MnPSe3 (R-3): calculated and measured properties

Magnon bandwidth: calculated: r2SCAN 16 meV | lab: 8.5 meV (highest magnon energy, at 15 K, by inelastic neutron scattering, on a powder)
Lattice constant c: calculated: MS2 21.32 Å; rev-vdW-DF2 19.72 Å; vdW-DF-cx 19.62 Å; optB86b-vdW 19.79 Å; HSE06 22.59 Å; PBE 22.89 Å; PBE0 22.62 Å; HSEsol 20.7 Å; LAK 20.85 Å; PBEsol 20.09 Å; vdW-DF2 20.8 Å; r2SCAN 20.96 Å; r2SCAN+rVV10 20.07 Å; rVV10 19.9 Å | lab: 20.051 Å (synchrotron powder X-ray diffraction); 20.019 Å (100 K)
Lattice constant a: calculated: HSEsol 6.328 Å; HSE06 6.406 Å; PBE 6.39 Å; vdW-DF3-opt2 6.335 Å; PBEsol 6.27 Å; r2SCAN0 6.406 Å; rev-vdW-DF2 6.342 Å; vdW-DF2 6.604 Å; optB86b-vdW 6.344 Å; PBE0 6.405 Å; PBE+U 6.469 Å; vdW-DF-cx 6.31 Å; optB88-vdW 6.393 Å; r2SCAN 6.387 Å | lab: 6.38 Å; 6.387 Å (rhombohedral layered van der Waals, hexagonal setting, diffraction); 6.394 Å (100 K)
Band gap: calculated: r2SCAN 1.66 eV; HSE06 2.42 eV; PBE 0.97 eV; G0W0@r2SCAN with spin-orbit coupling, on the r2SCAN+rVV10 structure 2.58 eV; vdW-DF-cx 0.77 eV; LC-ωPBE, on the r2SCAN+rVV10 structure 7.20 eV; PBE0 3.31 eV; HISS, on the r2SCAN+rVV10 structure 2.89 eV; PBEsol 0.69 eV; LDA 0.28 eV; optB88-vdW 0.84 eV; GLLB-SC, on the r2SCAN+rVV10 structure 3.05 eV; BEEF-vdW 1.26 eV; LAK, on the r2SCAN+rVV10 structure 1.81 eV | lab: 2.5 eV (optical gap); 2.29 eV (295 K, optical transmission); 2.27 eV (rhombohedral van der Waals layered, optical absorption)
Curie-Weiss temperature: calculated: r2SCAN -187 K | lab: -146 K (fitted from 280 to 400 K, from the magnetic susceptibility, on a powder); -201 K
Highest zone-center phonon (calculated without LO-TO splitting): calculated: r2SCAN+rVV10 484 cm⁻¹ | lab: 506 cm⁻¹ (rhombohedral layered, paramagnetic, 90 K, Raman spectroscopy); 506.3 cm⁻¹ (single crystal, 3.5 K, Raman scattering)
Néel temperature: calculated: r2SCAN 98 K | lab: 74 K
Lattice thermal conductivity at 300 K: calculated: r2SCAN+rVV10 3.1 W/(m K) | lab: 7 W/(m K) (thermal conductivity, single crystal, in the basal plane, 295 K, steady-state heater and two thermocouples)
Bulk modulus: calculated: r2SCAN+rVV10 29.5 GPa | lab: 35 GPa (powder, high-pressure XRD equation of state)